Task: estimate the GGA-PBE result for matlockite-type BaFCl (space group P4/nmm).
Answer: elastic modulus C44 18.11 GPa, Voigt-Reuss-Hill Poisson ratio ν_VRH 0.308, longitudinal wave velocity of the polycrystalline aggregate 3.829 km s⁻¹, transverse elastic wave velocity in the polycrystal 2.018 km s⁻¹ and Debye temperature ΘD from the average sound velocity 232.9 K
Experimentally, BaFCl (P4/nmm) has a C44 of 20.4 GPa (sound velocities).

Task: estimate the HSE06 result for a two-dimensional structure of indium gallium selenide (InGa2Se3) (remark: doubtful).
Answer: EA 3.63 eV

Q: What does GGA-PBEsol give for the (100) surface plane of titanium vanadium oxide (TiVO4) (space group I-4m2) (slab thickness = 7.5 Å)?
A: The work function φ is 4.67 eV.

Task: estimate the GGA-PBE result for a neutral vacant Ba site in barium zirconium tin oxide (Ba2ZrSnO6) (space group Fm-3m) (40-atom simulation cell).
Answer: mean outward displacement of first-shell atoms from the defect site 0.095 angstrom and max. displacement of host atoms 0.095 angstrom

Task: estimate the GFN1-xTB (tight binding) result for In2Ga2P3As (space group Cmm2).
Answer: polycrystalline shear modulus in the Voigt-Reuss-Hill approximation 28.11 GPa, Young's modulus (Voigt–Reuss–Hill average) 74.31 GPa, Voigt-Reuss-Hill Poisson ratio ν_VRH 0.322, Vickers hardness (empirical model) 4.244 GPa, longitudinal wave velocity of the polycrystalline aggregate 4.820 km s⁻¹ and transverse elastic wave velocity in the polycrystal 2.471 km s⁻¹

Task: estimate the GGA-PBE result for a neutral S-on-Sb antisite in KSbS2 (space group C2/c) (32-atom cell, from the pure elements).
Answer: formation energy 1.78 eV

Task: estimate the HSE06@PBE result for a sheet of claudetite (As2O3) (space group P21/c) (1 layer).
Answer: E_vac − E_VBM 6.91 eV

Q: What does SCAN give for BiSbSe2Te (space group R3m)?
A: The calculated electronic band gap is 0.40 eV.
Measurements on BiSbSe2Te (phase not stated) find a band gap of 0.3 eV (single crystal, approximate, bulk gap of topological insulator).

Task: estimate the GGA-PBE result for the (11-20) beta-sodium disulfide surface (slab thickness = 6.8 Å).
Answer: calculated minimum direct band gap 1.305 eV

Task: estimate the r²SCAN result for a neutral vacant vanadium site in tantalum vanadium boride (Ta2VB6) (space group R-3m) (36-atom simulation cell).
Answer: mean outward displacement of first-shell atoms from the defect site -0.030 angstrom and max. displacement of host atoms 0.032 angstrom

Q: What does GGA-PBEsol give for sodium lithium sulfide (Na3LiS4) (space group P-6m2) (remark: without LO-TO splitting)?
A: The top zone-centre optical mode is 467 cm-1.

Q: What does HSE06 give for a two-dimensional structure of BiSbSTe2 (space group R3m) (3-layer) (remark: doubtful)?
A: The EA is 4.03 eV.

Task: estimate the GGA-PBE result for magnesium zinc telluride (MgZnTe2) (space group P-4m2).
Answer: harmonic mean of the directional hole effective masses 0.285 m0, highest phonon frequency at q = 0 for the cell used in the calculation 263.9 cm-1 and mixing energy relative to ZnTe and MgTe in the F-43m structure 15.77 meV atom⁻¹

Q: What does r²SCAN give for intermetallic MoRuNi (space group C2/m)?
A: The density of electronic states g(E) within roughly 0.2 eV on either side of the Fermi level is 1.002 states/eV per atom.

Q: What does GGA-PBEsol give for a neutral vacant Sc site (site 3 of 3) in scandium indium aluminum nitride (Sc3InAlN5) (space group Imm2) (30-atom simulation cell) (remark: doubtful)?
A: The total spin magnetic moment of the cell is 0.258 μ_B and the largest on-site spin moment is 0.102 μ_B.

Q: What does LDA give for a neutral Na interstitial in Na3ClI2 (space group P-3m1) (24-atom cell) (remark: doubtful)?
A: The total spin magnetic moment of the cell is 0.000 μ_B and the largest on-site spin moment is 0.000 μ_B.

Task: estimate the AM05 result for W substituting for Ta in CuTaS3 (space group Pnma) (1 in 8) (remark: doubtful: it includes the strain energy of another functional's geometry).
Answer: substitutional energy 1.85 eV

Task: estimate the LDA result for the (11-20) surface plane of indium aluminum nitride (InAlN2) (space group R3m) (slab thickness = 9.9 Å).
Answer: E_vac − E_VBM 5.44 eV

Q: What does GGA-PBEsol give for intermetallic PtCu3 (space group Pm-3m) (remark: doubtful)?
A: The average vF is 5.194 10⁵ m/s.

Task: estimate the revPBE result for the (110) surface plane of scandium tantalum gallium arsenide (ScTaGa2As2) (space group F222) (slab thickness = 6.6 Å).
Answer: work function φ 4.07 eV

Q: What does GGA-PBE give for PtNiGeSi (space group Pmn21)?
A: The density of electronic states g(E) within roughly 0.2 eV on either side of the Fermi level is 0.267 states/eV per atom.

Q: What does GGA-PBE give for the (110) bcc molybdenum surface (slab thickness = 6.7 Å)?
A: The mean distance to the closest neighbouring atom is 2.670 angstrom, the geometric slab thickness excluding atomic radii is 4.306 angstrom and the minimum distance between any two atoms is 2.670 angstrom.

Q: What does HSE06 give for a two-dimensional structure of Zr4S4TeSe3?
A: The EA is 5.03 eV.

Task: estimate the GGA-PBEsol result for SrEuSi2Ge2 (space group Imm2).
Answer: E_form -0.53 eV/atom

Task: estimate the GGA-PBE result for the (11-20) Hg2STe surface (space group R3m) (slab thickness = 6.6 Å) (remark: doubtful: it includes the strain energy of another functional's geometry).
Answer: surface energy σ 0.09 J/m^2

Task: estimate the PET-MAD-S 1.6 (machine-learned potential) result for B substituting for C (next to 1 Hf and 3 Mo) in Hf2MoSiC4 (space group P3m1) (1 in 16).
Answer: substitutional energy 0.71 eV

Q: What does PBE+D4 give for the (11-20) BAlN2 surface (space group P3m1) (slab thickness = 8.6 Å)?
A: The EA is 2.43 eV.

Task: estimate the PBE0@PBE result for the (010) surface plane of indium gallium aluminum phosphide (InGaAlP3) (space group Cm) (slab thickness = 4.0 Å).
Answer: E_vac − E_VBM 6.52 eV

Q: What does GGA-PBEsol give for the (11-20) WSiC2 surface (space group P3m1) (slab thickness = 4.6 Å)?
A: The mean distance to the closest neighbouring atom is 1.867 angstrom, the geometric slab thickness excluding atomic radii is 3.249 angstrom and the minimum distance between any two atoms is 1.818 angstrom.

Q: What does MACE-MPA-0 (machine-learned potential) give for the (010) surface plane of scandium gallium aluminum nitride (ScGaAlN3) (space group Imm2) (slab thickness = 6.5 Å)?
A: The surface energy σ is 0.89 J/m^2.

Task: estimate the GGA-PBEsol result for the (100) surface plane of tungsten molybdenum nitride (WMoN2) (space group Pnnm) (slab thickness = 9.9 Å).
Answer: density of electronic states g(E) within roughly 0.2 eV on either side of the Fermi level 0.456 states/eV per atom

Task: estimate the GGA-PBEsol result for a neutral Ta vacancy in TaNbN (space group P31m) (27-atom cell, from the pure elements).
Answer: formation energy 3.00 eV